Formula  Symmetry  Case  observed  Theory  Remark  Result
MgZnO₂  P3m1  -  Mg0.5Zn0.5O (alloy): band gap = 4.5 eV (film)  r2SCAN  -  calculated Eg 2.09 eV
PdNiGeSi  P2₁/m  +4.5% biaxial strain in the (001) plane  -  CHGNet 0.3.0 (machine-learned potential)  -  volume per atom 14.5 Å3/atom
HfZrSi₂O₈  I4̄m2  -  -  LDA  doubtful: it includes the strain energy of another functional's geometry  formation energy -3.65 eV atom⁻¹
Eu3Al2As4  C2/c  -  -  PBE+U  -  magnetic moment per atom 2.33 Bohr magnetons per atom
Co  Fm-3m  -  Debye temperature = 410 K (cubic); Co (P63/mmc): transverse speed of sound = 3.049 km/s (298 K); Co (hcp, P63/mmc): longitudinal speed of sound = 5730 m/s (293 K)  EAM (force field)  -  longitudinal acoustic velocity (polycrystalline average) 5.407 km s⁻¹; transverse sound velocity vt of the polycrystalline aggregate 2.615 km s⁻¹; elastic Debye temperature θD 391.5 K
NaLaZr2O6  Imm2  -  -  PBE  -  volume per atom 13.8 Å3/atom
LiVF3  R-3  -  -  PBE  -  highest spin moment of any atom 2.924 Bohr magnetons
Cs₂NaScI₆  Fm3̄m  -  -  PBEsol  without LO-TO splitting  highest Γ-point phonon frequency 210 1/cm
Sc₃AlN₄  C2/m  -  -  PBEsol  -  cell parameter a 10.24 Å; lattice parameter b 3.093 Å; cell length c 5.374 Å; theoretical density 4.313 g/cc; mean nearest-neighbour distance 2.157 Å; cell angle beta (conventional cell) 99.55 °
Lu2Si2O7  C2/m  +3% biaxial strain in the (001) plane  unstrained Lu2Si2O7 (C2/m): optical gap = 7.15 eV (10 K, exciton peak in synchrotron VUV luminescence excitation)  HSE06@PBE  -  calculated lowest direct bandgap 6.279 eV
PbCd₂SeTe₂  Imm2  at 2 GPa  -  r2SCAN  -  volume per atom 35.1 Å3/atom
HfNbO4  P-4m2  -  -  PET-OMat-S (machine-learned potential)  -  volume per atom 11.1 Å3/atom
In₃Ga₃Al₂As₈  P3m1  -2.4% biaxial strain in the (0001) plane  -  PBE  -  volume per atom 24.9 Å3/atom
TiPtSi  F222  -  -  SevenNet-l3i5 (machine-learned potential)  -  formation energy -0.74 eV atom⁻¹
AlGa₂N₃  Imm2  -  -  PBEsol  -  volume per atom 11.1 Å3/atom
TaVO4  Pmn21  -  -  LDA  -  magnetic moment per atom 0.31 Bohr magnetons per atom
1T-TaSe₂  -  -  -  r2SCAN+rVV10  without LO-TO splitting  highest Γ-point phonon frequency 267 1/cm
KMgYN₂  P4̄m2  -  -  TPSS  -  volume per atom 22.0 Å3/atom
MoSTe  P3m1  -1% biaxial strain in the (0001) plane  -  PBE+D3(BJ)  -  out-of-plane strain normal to (0001) 0.439 %
GeSi3C6  Cm  -  -  rSCAN  doubtful: it includes the strain energy of another functional's geometry  formation energy 0.54 eV atom⁻¹
Zn₅Se₂Te₃  Cm  -  -  PBE  -  volume per atom 27.0 Å3/atom
hexagonal ZnS  -  -  ZnS (F-43m): highest zone-centre phonon = 277 cm⁻¹ (Raman scattering at room temperature)  LDA  without LO-TO splitting  highest Γ-point phonon frequency 348 1/cm
LaYAl₂O₆  P4/mmm  -  -  SevenNet-0 (machine-learned potential)  -  bulk modulus 193 GPa
TiPt₂Se₆  P3̄m1  -  -  PBE+D3(BJ)  -  density of states within about 0.2 eV of the Fermi energy 0.274 states/eV per atom
Co₄GeSi₃  R3  -  -  GFN1-xTB (tight binding)  -  volume per atom 11.6 Å3/atom
1T-PtSe₂  -  -  volume = 20.18 Å³/atom (diffraction)  LDA  doubtful: it relaxed to a cell whose proportions differ from the given one's by over 8%  volume per atom 19.2 Å3/atom
Mn₃S₄  Fd3̄m  +2.4% biaxial strain in the (111) plane  -  PBE  -  density of states within about 0.4 eV of the Fermi energy 0.593 states/eV per atom; spin polarisation near the Fermi level 62.22 %; highest spin moment of any atom 3.775 Bohr magnetons
Mn₄InAlB₄  Cmmm  spins alternating (100) planes  -  AM05  -  magnetic moment per atom 0.00 Bohr magnetons per atom
Ga₅AlN₄P₂  P3m1  -  -  PBEsol  -  density of states within about 0.4 eV of the Fermi energy 0.066 states/eV per atom
BaSrHfSnO₆  P4₂/mmc  -3% biaxial strain in the (001) plane  -  PBEsol  doubtful  directional harmonic mean hole mass ⟨1/mh*⟩⁻¹ 1.129 m₀
Ta₂NbC₃  P3̄m1  -  -  PET-OMat-S (machine-learned potential)  without LO-TO splitting  highest Γ-point phonon frequency 623 1/cm
InGaO₃  Cm  +3% uniaxial strain along [001]  -  PBEsol  doubtful  directional harmonic mean hole mass ⟨1/mh*⟩⁻¹ 1.822 m₀